First-principles data

Li2ThBi2 in P-3m1, No. 164, under 2 GPa pressure by HSE06 → calculated direct band gap 1.228 eV, hole conductivity effective mass (directional harmonic mean) 0.217 m₀
CdZrSi2O7 in C2, No. 5 by evGW@r²SCAN → calculated direct band gap 6.906 eV
cubic indium digermanate, +1.5% equibiaxial strain in (111) by HSE06 → calculated direct band gap 3.070 eV, strain energy 4.048 meV/atom, mean in-plane stress σ∥ (positive = tensile) 4.322 GPa [expt.: unstrained In2Ge2O7 (C2/m): band gap 4.43 eV]
GaNbF8 in Cmmm, No. 65 by HSE06+D3 (remark: doubtful: two programs disagree under rev-vdW-DF2) → calculated direct band gap 5.588 eV
NaNbSe2 in P-6m2, No. 187 by HSE06 → calculated direct band gap 1.595 eV, hole conductivity effective mass (directional harmonic mean) 0.668 m₀
Mg3CdTi4N8 in P1, No. 1 by DD-r²SCANH → calculated direct band gap 3.887 eV
Cu4In4Se7S in Imm2, No. 44 by HSE06 → calculated direct band gap 0.781 eV
Cu2GeS3 (copper germanium sulphide) in Imm2, No. 44 by HSE06 (remark: doubtful) → calculated direct band gap 0.705 eV [expt.: Cu2GeS3 (Cc): band gap 1.65 eV (powder, 295 K, quantum-efficiency edge)]